Computed values

CuO [P42/mmc], under biaxial strain of +1.2% in the (001) plane
functional: WC
mean atomic volume: 10.9 Å3/atom
experiment: unstrained CuO (C2/c): volume = 10.11 Å³/atom (diffraction)

VLaAs2Cl2 [Pm]
functional: PBE+D3(BJ)
mean atomic volume: 24.2 Å3/atom

TaGaCaSrO6 [I-4]
functional: MACE-MPA-0 (machine-learned potential)
mean atomic volume: 12.3 Å3/atom

RuN [P-62m]
functional: PET-OMat-S (machine-learned potential)
mean atomic volume: 10.8 Å3/atom